Formula	Symmetry	Case	experimental value	Functional	Remark	Result
Fe3Co3Pt2	Fmmm	-	-	EAM (force field)	-	volume 12 Å³ per atom
rhombohedral Cd1 Hg2 Te5 Zn2	R3m, no. 160	-	-	AM05	doubtful: it includes the strain energy of another functional's geometry	E_form -0.3 eV/atom
cubic H6 Rb2 Si1	Fm-3m, no. 225	(111) plane strained biaxially by -1%	-	PET-OMAD-S (machine-learned potential)	-	volume 14 Å³ per atom
monoclinic Mo1 O6 Sr3	C2/m, no. 12	-	-	B3LYP	-	computed band gap 4.0 eV
orthorhombic Mg1 O3 V1	Cmcm, no. 63	-	-	SevenNet-0 (machine-learned potential)	-	Voigt–Reuss–Hill shear modulus 24.90 GPa; Young's modulus (Voigt–Reuss–Hill average) 69.01 GPa; Hill-averaged Poisson ratio 0.385; longitudinal acoustic velocity (polycrystalline average) 6.883 km s⁻¹; isotropic aggregate V_S 2.972 km s⁻¹; Debye temperature (elastic) 409.8 K
orthorhombic Al2 Co1 Sr1	Cmcm, no. 63	-	-	r2SCAN	-	volume 21 Å³ per atom
CsInSe	P4/nmm	-	-	r2SCAN	-	volume 38 Å³ per atom
tetragonal Cd2 Hg1 Te3	I4/mmm, no. 139	-	-	r2SCAN	-	volume 28 Å³ per atom
Sc3ZrPt2	P4/mmm	-	-	r2SCAN	-	E_form -0.9 eV/atom
rhombohedral Bi2 Fe1 O6 Sr1	R3, no. 146	+3% [0001] uniaxial strain	-	B1WC	doubtful: the step to a band edge, which was taken from another method's bands, may not hold here	computed band gap 0.5 eV
zinc blende Si0.5Ge0.5	-	-1% [001] uniaxial strain	-	GFN1-xTB (tight binding)	-	volume 23 Å³ per atom
Ca3In2O6	I4/mmm	-	-	PBEsol	-	lowest q = 0 optical phonon frequency ν_opt (minus sign if imaginary) -157.3 cm⁻¹; mean high-frequency relative permittivity 4.330; n_avg (long-wavelength limit, mean over directions) 2.081
delta-Al3Ni2	-	-	-	PBEsol	-	computed band gap 0.0 eV
alpha-cristobalite silica	-	+3% [001]/[110] shear strain	SiO2 (amorphous): electron mass = 0.5 m_e (film, tunnelling effective mass, thermally grown thin oxide, Fowler-Nordheim tunnelling)	rMS-RPBEl	-	average electron effective mass 0.56 m₀
MnPtPdNi	P2/m	-	-	r2SCAN	-	mean distance between the manganese site and the 12 closest atoms 2.705 angstrom
VPtAl	P63/mmc	no spin	-	optPBE-vdW	-	volume 15 Å³ per atom
K3SeO4F	I4/mcm	-	-	r2SCAN	-	volume 17 Å³ per atom
cubic In1 N1 Ti3	Pm-3m, no. 221	-1.6% [001] uniaxial strain	-	PBEsol	-	elastic strain energy 0.138 meV per atom; axial stress under uniaxial loading (tensile positive) -0.977 GPa
cubic Ni7 W1	Fm-3m, no. 225	+1.6% [111] uniaxial strain	-	r2SCAN	doubtful	maximum spin magnetic moment on a single atom 0.881 μ_B
C4H11NO2	P21/c	at 1.5 GPa	-	r2SCAN-L	-	average electron effective mass 1.15 m₀
Ba4TiRuO8	Cmmm	-	-	HSE06	-	volume 15 Å³ per atom
tetragonal C2 Ti1 Zr2	P4/mbm, no. 127	-	-	PET-OMAD-S (machine-learned potential)	-	E_form -0.5 eV/atom
triclinic C12H12Cl4N2Pd	P-1, no. 2	-	-	r2SCAN+rVV10	-	average electron effective mass 1.01 m₀
monoclinic Ir1 Sn1 Te4	C2/m, no. 12	P2/m-ordered, unlike-pair fraction 0%	-	r2SCAN	-	total-energy difference E − E(ordered C2/m) 42.29 meV per atom
hexagonal Cl1 I3 Ti1	P6_3mc, no. 186	-	-	PET-OMAD-S+D3(BJ) (machine-learned potential)	-	volume 36 Å³ per atom
CsCl-type TiIr	-	at 8 GPa	-	r2SCAN	doubtful	average band velocity magnitude at E_F 3.007 10⁵ m/s
CsCl-type nickel oxide	-	-	NiO (Fm-3m): volume = 9.11 Å³/atom (diffraction)	rSCAN	not the ground state	volume 9 Å³ per atom
Ca3Ni8In	R3m	-	-	PET-OMat-S (machine-learned potential)	-	second-order elastic constant C44 43.19 GPa; Hill-averaged Poisson ratio 0.302; longitudinal acoustic velocity (polycrystalline average) 5.010 km s⁻¹; isotropic aggregate V_S 2.670 km s⁻¹; Debye temperature (elastic) 360.5 K
tetragonal Ba1 Nb5 O8	P4/m, no. 83	(001) plane strained biaxially by -0.75%	-	PBEsol	-	density of states N(E) averaged over approximately E_F ± 0.4 eV 0.199 states/eV per atom; elastic strain energy 1.897 meV per atom; avg. in-plane stress (+ = tension) -3.262 GPa
orthorhombic Co1 Ni4 Pt3	Imm2, no. 44	(100) plane strained biaxially by +1%	-	r2SCAN	-	net spin moment 0.8 μ_B/atom
monoclinic Hf1 Nb1 Si2 Ta1 W1	Cm, no. 8	-	-	PBEsol	-	density of states N(E) averaged over approximately E_F ± 0.4 eV 0.633 states/eV per atom
orthorhombic Ge1 Hf3 O1	Cmcm, no. 63	+1.2% [100] uniaxial strain	-	r2SCAN	-	reflectance at 589 nm 50.01 %; real refractive index (589 nm) 3.121; k (589 nm) 2.827; real refractive index (193 nm) 1.867; k (193 nm) 1.841